DFT results

According to WC, ErPdCu4 in F-43m has a net magnetization of 0.42 μB per atom. At the r²SCAN level, Ge6SSe3Te2 in Pmm2 shows a formation energy per atom of -0.09 eV/atom. At the PBEsol level, orthorhombic TaW3Ni2 in No. 42 (remark: without LO-TO splitting) shows a highest-frequency Γ mode without LO–TO splitting of 361 cm⁻¹. At the HSE06 level, RbScO2 in P63/mmc (at 3 GPa) shows a cell volume per atom of 14.2 Å^3/atom. Experiment gives RbScO2 (P63/mmc) at ambient pressure a volume of 14.63 Å³/atom (diffraction). According to PET-OMat-S (machine-learned potential), rhombohedral In2CoNiSb2 in No. 160 (+0.5% biaxial strain in the (10-10) plane) has a strain energy of 0.412 meV atom⁻¹ and a mean in-plane normal stress in the tension-positive convention of 0.661 GPa. According to PET-OMat-S (machine-learned potential), tetragonal TaTiWMo in No. 99 has an elastic stiffness constant C44 of 17.18 GPa, a Poisson's ratio ν_H in the Hill approximation of 0.430, a longitudinal acoustic velocity (polycrystalline average) of 4.269 km/s, a transverse wave speed c_T in a polycrystalline solid of 1.499 km/s and a Θ_D (elastic) of 199.3 K. According to TPSS, orthorhombic ordered Mg0.5Hg0.5Te in No. 31 has a cell volume per atom of 32.6 Å^3/atom. According to PBEsol, BaCaAg2Te2F2 in P4mm (on the lattice of BaSrAg2Te2F2) (remark: doubtful) has a static ε_r of 21.0. According to SevenNet-0 (machine-learned potential), orthorhombic FeGa2 in No. 70 has a formation energy per atom of -0.10 eV/atom. According to PBEsol, rhombohedral CaYS2 in No. 166 has a lowest Γ-point phonon frequency excluding acoustic modes (imaginary reported as negative) of 165.9 cm⁻¹, a phonon-limited basal-plane resistivity at room temperature of 17.86 uOhm cm, a c-axis electron-phonon resistivity at room temperature of 24.40 uOhm cm, an electron-phonon coupling strength λ of 0.318 and an electronic MFP λ_e (T = 300 K) of 8.591 nm. According to r²SCAN, orthorhombic TaMo2Pt in No. 40 has a K_0 of 263 GPa. At the LDA level, orthorhombic HfMo2NbN4 in No. 25 (remark: doubtful: the average over energy may be far from the value at the Fermi level itself, and can even change the other way) shows a density of states within about 0.2 eV of the Fermi energy of 0.302 states/eV per atom. At the r2SCAN+rVV10 level, trigonal CsLaPbF6 in No. 143 shows a cell volume per atom of 16.8 Å^3/atom. At the r²SCAN level, orthorhombic Sc2NiAs in No. 38 (-1% biaxial strain in the (001) plane) (remark: without LO-TO splitting) shows a highest-frequency Γ mode without LO–TO splitting of 267 cm⁻¹. According to r2SCAN+rVV10, cubic Fr2AgAsCl6 in No. 225 (+1.2% biaxial strain in the (001) plane) has a cell volume per atom of 28.6 Å^3/atom. At the HSE06+BSE level, tetragonal CsKH2I4 in No. 97 (at 2 GPa) shows a lowest direct exciton binding energy of 0.653 eV, a photon energy of the first optically allowed exciton resonance of 4.079 eV and a refractive index n at 589 nm with electron-hole interaction of 2.213.